Calculated properties

| formula | space group | case | functional | remark | volume [Å³ per atom] | experiment |
|---|---|---|---|---|---|---|
| rhombohedral LuY | R-3m | - | PBE | - | 31 | - |
| trigonal WZrSe₄ | P3m1 | - | rev-vdW-DF2 | - | 23 | - |
| orthorhombic NaOH | - | (001) plane strained biaxially by +1.5% | PET-OMat-S (machine-learned potential) | - | 12 | unstrained NaOH (P21/m): volume = 10.98 Å³/atom (diffraction) |
| monoclinic CrBr₂ | C2/m | at 3 GPa | rVV10 | not the ground state | 24 | - |